Simulation summary

At the r2SCAN level, NiCu2Zn (P4/mmm) shows a density of 9.06 g/cm³, an energy above competing phases of 6 meV/atom, a cohesive energy of 3.60 eV/atom and a states at Fermi level of 0.25 per eV per atom.

According to r2SCAN, K2Ga3 (I4/mmm) has a density of 3.49 g/cm³, an energy above competing phases of -22 meV/atom and a cohesive energy of 2.27 eV/atom.

According to PBE, β-Cu2P2O7 (C2/m) has a density of 3.85 g/cm³, an energy above competing phases of -6 meV/atom and a cohesive energy of 4.83 eV/atom. Experiment gives Cu2P2O7 (C2/c) a density of 4.15 g/cm³.

According to HSE06, ThSeS (P-62m) has a calculated least direct gap of 0.92 eV and a calculated band gap with spin-orbit coupling of 0.74 eV.

According to r2SCAN+U, NiMn2F6 (P-31m) has an energy of formation of -2.69 eV per atom.

According to r2SCAN, cubic strontium manganese trioxide has a bulk modulus of 193 GPa. Experimentally, SrMnO3 (4-layer polytype, P63/mmc) has a bulk modulus of 136 GPa (powder, compression in nitrogen medium to 40 GPa).

At the r2SCAN level, TcCoDy<sub>2</sub>O<sub>6</sub> (P2<sub>1</sub>/c) (remark: 4f levels left out) shows a calculated least direct gap of 0.96 eV.

According to r2SCAN, CoSr<sub>2</sub>O<sub>3</sub>Cl (Pmmn) has an energy of formation of -2.42 eV per atom.

According to PBE, V<sub>2</sub>ZrN<sub>2</sub> (P2<sub>1</sub>2<sub>1</sub>2) (non-spin-polarized) has a volume of 11.3 Å³ per atom.

At the r2SCAN+rVV10 level, AgKBr<sub>4</sub> (P2<sub>1</sub>/c) shows a volume of 30.7 Å³ per atom.

According to r2SCAN, CoAgCs<sub>2</sub>Cl<sub>6</sub> (Fm-3m) has a largest atomic moment of 2.25 μB, a magnetisation of 0.00 T, a size of the spin polarisation at Fermi level of 0.0 % and a lead of parallel spins over the best other order of -81.4 meV per magnetic atom.

At the PBE level, PdK<sub>2</sub>As<sub>2</sub> (Cmcm) shows a calculated band gap of 0.63 eV.

According to r2SCAN, FeBaNaF<sub>5</sub> (I4/mmm) has a volume of 14.2 Å³ per atom.

According to r2SCAN+rVV10, HfTeSe (P3m1) has a net moment of 0.00 μB per atom.

According to r2SCAN, Sc<sub>2</sub>CSe (R-3m) has a volume of 16.3 Å³ per atom.

According to HSE06, Cd<sub>3</sub>NaSeI<sub>5</sub> (Cm) has a volume of 43.5 Å³ per atom.